Computed values

[GW (G0W0@HSE06)] MgGa2Se4 (magnesium gallium selenide) (I-42m): theoretical smallest direct gap = 2.765 eV [measured: MgGa2Se4 (defect chalcopyrite-like, tetragonal, I-4): band gap 2.96 eV (powder, 300 K, UV-Vis-NIR diffuse reflectance)]
[DFT (r2SCAN)] delta-TaNO, -4.5% biaxial strain in the (001) plane: wavenumber of the lowest-lying optical phonon at the Brillouin zone centre (negative if imaginary) = 96.41 cm-1
[hybrid DFT (HSE06)] GaRu2Y3 (P4/mmm) (remark: doubtful: it includes the strain energy of another functional's geometry): heat of formation = -0.6 eV/atom
[PET-MAD-S 1.6 (machine-learned potential)] MgCdHgZnS4 (Pm) (remark: without LO-TO splitting): highest phonon wavenumber at q = 0 (without LO–TO splitting) = 354 cm-1
[optB86b-vdW] AlSc6N7 (R-3): volume per atom = 11 Å³/atom
[HSEsol] InCoTi2 (F-43m) (remark: doubtful): net spin moment = 0.5 μB per atom
[PET-OMat-S (machine-learned potential)] BeHgZnS3 (Imm2): wavenumber of the lowest-lying optical phonon at the Brillouin zone centre (negative if imaginary) = 37.46 cm-1
[DFT (LDA)] AuRb5I4 (I4/mmm): B_0 = 17 GPa
[PET-OMAD-S (machine-learned potential)] ordered K0.5Na1.5PtH2 (P-4m2): polycrystalline shear modulus in the Voigt-Reuss-Hill approximation = 7.68 GPa, VRH Young's modulus = 20.36 GPa, single-crystal elastic constant C11 = 40.45 GPa, single-crystal elastic constant C12 = 17.40 GPa, single-crystal elastic constant C13 = 11.49 GPa, single-crystal elastic constant C33 = 23.20 GPa
[DD-r2SCANH] Rb2PdF6 (P-3m1), on the lattice of K2PdF6: theoretical smallest direct gap = 7.123 eV
[DFT (r2SCAN)] AlPdNiMg (I4/mmm): density ρ = 6.439 g/cm³, mean nearest-neighbour (NN) spacing = 2.570 angstrom, lattice constant a = 4.179 angstrom, lattice parameter c = 12.78 angstrom, average distance from Ni to its 13 nearest neighbors = 2.752 angstrom, average distance from Pd to its 13 nearest neighbors = 2.750 angstrom
[hybrid DFT (HSE06)] alpha-Al4SiC4, +0.75% biaxial strain in the (0001) plane: theoretical smallest direct gap = 2.655 eV, E(ε) − E(0) = 1.896 meV atom⁻¹, average of the two in-plane principal stresses (tension taken as positive) = 3.579 GPa [measured: unstrained Al4SiC4 (hexagonal wurtzite-type Al4SiC4, P63mc): smallest direct gap 3.2 eV (phase modulated spectroscopic ellipsometry)]
[DFT (PBEsol)] AgNaTe (Cmme): aggregate shear-wave velocity V_S = 1.221 km s⁻¹, θ_D^el = 130.6 K
[hybrid DFT (HSE06)] InGaAl2P4 (Amm2), -0.5% biaxial strain in the (001) plane: theoretical smallest direct gap = 2.206 eV
[PET-OMat-S (machine-learned potential)] MgPd3O6 (Cmmm) (remark: without LO-TO splitting): highest phonon wavenumber at q = 0 (without LO–TO splitting) = 698 cm-1
[BEEF-vdW] ZnCaGe (P63/mmc): heat of formation = -0.5 eV/atom
[r2SCAN-L] Co2NiZnN (P4/mmm): net spin moment = 0.5 μB per atom
[MACE-MPA-0 (machine-learned potential)] InSc2La (P4/mmm), on the lattice of LaY2In (remark: without LO-TO splitting): highest phonon wavenumber at q = 0 (without LO–TO splitting) = 141 cm-1
[evGW0@PBEsol] beta-tellurium(VI) oxide, -3% biaxial strain in the (11-20) plane: theoretical band gap E_g = 3.8 eV [measured: unstrained TeO3 (VF3-type rhombohedral (phase I, beta-TeO3), R-3c): band gap 3.25 eV (powder)]
[PET-OMAD-S (machine-learned potential)] Ti3Te (Pm-3n): volume per atom = 17 Å³/atom
[RPA@r2SCAN] dolomite-type MgSrC2O6: heat of formation = -2.3 eV/atom
[EV93] AgYS2 (P-3m1): directional harmonic mean hole mass ⟨1/m_h*⟩⁻¹ = 0.474 m0
[DFT (PBEsol)] YNaSeTe (I212121) (remark: doubtful: it relaxed to a cell whose proportions differ from the given one's by over 8%): wavenumber of the lowest-lying optical phonon at the Brillouin zone centre (negative if imaginary) = 52.03 cm-1, direction-averaged optical dielectric constant = 6.286, n_∞ (orientational average) = 2.507
[hybrid DFT (HSE06)] Al2S3 (aluminium sulphide) (C2/m): theoretical smallest direct gap = 2.838 eV [measured: Al2S3 (P61): band gap 4.1 eV]